DFT results

Within DFT-PBEsol, In2PAs [P-4m2] is found to have a lattice parameter a of 4.233 Å, a unit-cell edge length c of 11.94 Å, a mass per unit volume of 5.210 g/cm³ and a mean NN distance of 2.582 Å.
V3Sb2 [R-3m, rhombohedral] (+1% biaxial strain in the (0001) plane) was studied in DFT (r2SCAN), where its lattice parameter a equals 5.546 Å, its unit-cell edge length c equals 20.35 Å, its mass per unit volume equals 7.286 g/cm³, its mean NN distance equals 2.663 Å, its shortest V nearest-neighbour distance equals 2.597 Å and its maximum first-shell bond length around vanadium equals 2.948 Å. As measured, unstrained V3Sb2 (Fe3Sn2 type, R-3m) has a density of 7.27 g/cm³ (X-ray density, X-ray diffraction). As measured, unstrained V3Sb2 (R-3m) has a = 5.544, c = 20.353 Å (295 K, powder XRD).
Within DFT-PBEsol, GeSiN2O [Cm] is found to have a lattice parameter a of 10.20 Å, a cell parameter along the b axis of 2.983 Å, a unit-cell edge length c of 4.781 Å, a mass per unit volume of 3.722 g/cm³, a mean NN distance of 1.704 Å and an angle β between the conventional lattice vectors a and c of 117.4 deg.
Within DFT-PBEsol, In3GaP4 [Amm2] (Amm2 order) is found to have a lattice parameter a of 4.075 Å, a cell parameter along the b axis of 8.161 Å, a unit-cell edge length c of 11.56 Å, a mass per unit volume of 4.649 g/cm³ and a mean NN distance of 2.453 Å.
HgPSe3 [C2/m, monoclinic] (+2% biaxial strain in the (001) plane) was studied in PBE+D3(BJ), where its lattice parameter a equals 6.738 Å, its cell parameter along the b axis equals 11.58 Å, its unit-cell edge length c equals 6.991 Å, its mass per unit volume equals 6.051 g/cm³, its mean NN distance equals 2.330 Å and its shortest Se nearest-neighbour distance equals 2.204 Å. In the lab, unstrained HgPSe3 (monoclinic, C2/c) shows a density of 6.2 g/cm³ (calculated from X-ray cell).
Within DFT-PBEsol, MgHgH3F [Amm2, orthorhombic] is found to have a lattice parameter a of 3.072 Å, a cell parameter along the b axis of 6.513 Å, a unit-cell edge length c of 7.130 Å, a mass per unit volume of 5.748 g/cm³, a mean NN distance of 1.895 Å and a shortest H nearest-neighbour distance of 1.791 Å.
Within DFT-PBE, CdIn2Se4 [I-42m] (at 3 GPa) is found to have a lattice parameter a of 5.754 Å, a unit-cell edge length c of 11.63 Å, a mass per unit volume of 5.676 g/cm³, a mean NN distance of 2.617 Å, a shortest In nearest-neighbour distance of 2.610 Å and a maximum first-shell bond length around indium of 2.610 Å. Experimentally, CdIn2Se4 (tetragonal pseudocubic, P-42m) at ambient pressure has a density of 5.54 g/cm³.
Within DFT-PBE, Hf2Zr2NbN5 [I4/mmm, tetragonal] (+1% biaxial strain in the (110) plane) is found to have a lattice parameter a of 3.213 Å, a unit-cell edge length c of 23.02 Å, a mass per unit volume of 9.820 g/cm³, a mean NN distance of 2.244 Å, a shortest N nearest-neighbour distance of 2.209 Å and a maximum first-shell bond length around nitrogen of 2.367 Å.
Within PBE+D3(BJ), TiSn2S4Se2 [P-3m1] is found to have a lattice parameter a of 3.634 Å, a unit-cell edge length c of 17.37 Å, a mass per unit volume of 4.776 g/cm³ and a mean NN distance of 2.563 Å.
Fe3Ni20B6 [Fm-3m, cubic] was studied in DFT-PBE, where its lattice parameter a equals 10.45 Å. Experimentally, it has a = 10.501 Å (Cr23C6 type (tau), metastable).
Pd3Ni3GeSi2 [P-6, hexagonal] was studied in DFT-PBE, where its lattice parameter a equals 6.221 Å, its unit-cell edge length c equals 3.528 Å, its mass per unit volume equals 8.763 g/cm³, its mean NN distance equals 2.399 Å, its shortest Si nearest-neighbour distance equals 2.351 Å and its maximum first-shell bond length around silicon equals 2.528 Å.
WMo3N2 [C2/m, monoclinic] (+2% biaxial strain in the (010) plane) was studied in DFT (r2SCAN), where its lattice parameter a equals 9.379 Å, its cell parameter along the b axis equals 4.191 Å, its unit-cell edge length c equals 8.572 Å, its mass per unit volume equals 11.07 g/cm³, its mean NN distance equals 2.120 Å and its shortest N nearest-neighbour distance equals 2.103 Å.
AgCu3O2 [Cmce] (-2% biaxial strain in the (001) plane) was studied in DFT (r2SCAN), where its lattice parameter a equals 5.667 Å, its cell parameter along the b axis equals 6.705 Å, its unit-cell edge length c equals 8.926 Å, its mass per unit volume equals 6.473 g/cm³, its mean NN distance equals 1.882 Å and its shortest O nearest-neighbour distance equals 1.821 Å.
CaTiO2S [P4/mmm, tetragonal] was studied in DFT-PBE, where its lattice parameter a equals 3.890 Å, its unit-cell edge length c equals 4.963 Å, its mass per unit volume equals 3.361 g/cm³ and its mean NN distance equals 2.213 Å.
TiPtNi2Si4 [Pm, monoclinic] (at 10 GPa) was studied in DFT (LDA), where its lattice parameter a equals 5.574 Å, its cell parameter along the b axis equals 2.880 Å, its unit-cell edge length c equals 6.243 Å, its mass per unit volume equals 7.832 g/cm³, its mean NN distance equals 2.335 Å and its shortest Pt nearest-neighbour distance equals 2.425 Å.
Sn [Fd-3m] (at 8 GPa) was studied in DFT-PBEsol, where its lattice parameter a equals 6.233 Å, its mass per unit volume equals 6.513 g/cm³ and its mean NN distance equals 2.699 Å. In the lab, Sn (α (grey, cubic), Fd-3m) at ambient pressure shows a = 6.49 Å. In the lab, Sn (α, Fd-3m) at ambient pressure shows a density of 5.8 g/cm³ (293 K).
BiSbN2Cl2 [Cmmm, orthorhombic] (at 4.5 GPa) was studied in DFT-PBE, where its lattice parameter a equals 7.153 Å, its cell parameter along the b axis equals 9.981 Å, its unit-cell edge length c equals 3.213 Å, its mass per unit volume equals 6.220 g/cm³, its mean NN distance equals 2.296 Å and its shortest N nearest-neighbour distance equals 2.077 Å.
TaNbCN [P-6, hexagonal] was studied in DFT-PBE, where its lattice parameter a equals 5.278 Å, its unit-cell edge length c equals 5.920 Å, its mass per unit volume equals 10.46 g/cm³, its mean NN distance equals 2.109 Å, its shortest N nearest-neighbour distance equals 2.040 Å and its maximum first-shell bond length around nitrogen equals 2.234 Å.
Within DFT-PBEsol, V2W3 [C2/m, monoclinic] (+2.4% uniaxial strain along [001]) is found to have a lattice parameter a of 12.49 Å, a cell parameter along the b axis of 4.307 Å, a unit-cell edge length c of 2.765 Å, a mass per unit volume of 14.74 g/cm³, a mean NN distance of 2.595 Å and a shortest V nearest-neighbour distance of 2.581 Å.
Within DFT-PBEsol, Fe3Ni2 [C2/m, monoclinic] (+1.2% biaxial strain in the (100) plane) is found to have a lattice parameter a of 11.39 Å, a cell parameter along the b axis of 4.021 Å, a unit-cell edge length c of 2.452 Å and a mass per unit volume of 8.623 g/cm³.
Fe3Co2Ni [P4/mmm, tetragonal] was studied in DFT-PBE, where its lattice parameter a equals 2.873 Å, its unit-cell edge length c equals 8.430 Å, its mass per unit volume equals 8.209 g/cm³ and its mean NN distance equals 2.465 Å.
Zn5S3Te2 [R3m, rhombohedral] was studied in DFT-PBEsol, where its lattice parameter a equals 3.991 Å, its unit-cell edge length c equals 48.95 Å, its mass per unit volume equals 5.004 g/cm³, its mean NN distance equals 2.393 Å, its shortest Zn nearest-neighbour distance equals 2.300 Å and its maximum first-shell bond length around zinc equals 2.623 Å.
anatase titanium(IV) oxide was studied in DFT (r2SCAN), where its lattice parameter a equals 3.786 Å, its unit-cell edge length c equals 9.591 Å, its mass per unit volume equals 3.858 g/cm³, its mean NN distance equals 1.937 Å, its shortest O nearest-neighbour distance equals 1.937 Å and its maximum first-shell bond length around oxygen equals 1.989 Å. When it is measured, a = 3.78, c = 9.52 Å (anatase) and the density is 3.9 g/cm³ (anatase).
Within DFT-PBE, Lu4Mn5Fe3 [P63/mmc, hexagonal] is found to have a lattice parameter a of 5.061 Å and a unit-cell edge length c of 16.48 Å.